Calculated properties

formula; space group; system; method; remark; result; experiment
Pd3Au; Cmmm, no. 65; -; DFT-LDA; doubtful; avg. Fermi velocity vF 2.827 10⁵ m/s; -
LaLuV2O8; I-4m2; +0.5% biaxial strain in the (001) plane; DFT (r2SCAN); -; ε⊥ (normal to the (001) plane) -0.273 %; -
NbCo2Cu; Fm-3m, no. 225; on the lattice of NbCo2Al; hybrid DFT (HSE06); -; total magnetic moment per atom 0.94 μB per atom; -
ReFeCo; P3m1, no. 156; -; WC; -; total magnetic moment per atom 0.98 μB per atom; -
BeCd3O4; I-42m, no. 121; -; MS-PBEl; -; theoretical direct gap Eg,dir 0.623 eV; -
copper cobalt tin selenide (Cu2CoSnSe4); I-42m, no. 121; -; DFT (PBEsol); -; V/N 21.7 Å^3/atom; volume = 22.72 Å³/atom (diffraction)
FeRu3Ga12; Amm2, no. 38; +1.2% biaxial strain in the (001) plane; PET-MAD-S 1.6 (machine-learned potential); -; V/N 17.4 Å^3/atom; -
WTiN; P2/m, no. 10; -; DFT (PBEsol); -; theoretical VBM–CBM gap 0.00 eV; -
TiZr2Al; I4/mmm; -; optB88-vdW; -; "D(E) averaged from about 0.2 eV below to about 0.2 eV above EF 1.036 states/eV per atom; avg. Fermi velocity vF 2.854 10⁵ m/s"; -
B20 PtAl; P213, no. 198; -1.6% biaxial strain in the (111) plane; CHGNet 0.3.0 (machine-learned potential); -; "energy difference ΔE with respect to the unstrained lattice 3.301 meV atom⁻¹; mean in-plane stress (negative in compression) -2.182 GPa"; -
Ca2HgO2Cl2; C2/m, no. 12; -; DSH; -; theoretical VBM–CBM gap 6.63 eV; -
BaAlGaSe4; Ama2; +1.5% uniaxial strain along [001]; DFT (r2SCAN); -; V/N 29.5 Å^3/atom; -